With PET-OMat-S (machine-learned potential), we obtain for a sheet of WMoS4 (+0.75% biaxial strain in its plane) (remark: without LO-TO splitting) a highest zone-center phonon frequency of 443 cm⁻¹. Calculations on Cu2O (Pn-3m) (uniaxial [110] strain of +4.5%) with DFT-PBEsol (remark: without LO-TO splitting) yield a highest zone-center phonon frequency of 671 cm⁻¹. When unstrained Cu2O (cuprite, Pn-3m) is measured, the highest zone-centre phonon is 605 cm⁻¹ (single crystal, infrared reflectance with Kramers-Kronig transformation). Calculations on Sn2GeSi (P-4m2) (-1% (001) biaxial strain) with GFN1-xTB (tight binding) (remark: without LO-TO splitting) yield a highest zone-center phonon frequency of 340 cm⁻¹. With DFT-PBE, we obtain for ZnMg4O5 (I4/m) (remark: without LO-TO splitting) a highest zone-center phonon frequency of 512 cm⁻¹. Calculations on Al3InAs4 (P-43m) (uniaxial [001] strain of +1.5%) with DFT-PBE (remark: without LO-TO splitting) yield a highest zone-center phonon frequency of 352 cm⁻¹. Calculations on ReTaTe4 (P-6m2) with optB88-vdW (remark: without LO-TO splitting) yield a highest zone-center phonon frequency of 208 cm⁻¹. With SevenNet-l3i5 (machine-learned potential), we obtain for AlInO3 (Pm-3m) (remark: without LO-TO splitting) a highest zone-center phonon frequency of 813 cm⁻¹. Calculations on a sheet of PbSc2Te4 with PET-MAD-S 1.6 (machine-learned potential) (remark: without LO-TO splitting) yield a highest zone-center phonon frequency of 242 cm⁻¹.